First-principles data

CaCu5-type lanthanum pentanickel [No. 191] (4 GPa) was studied in DFT (LDA) (remark: doubtful), where its V/N equals 13 Å3/atom. When LaNi5 (P6/mmm) at ambient pressure is measured, the volume is 14.42 Å³/atom (diffraction).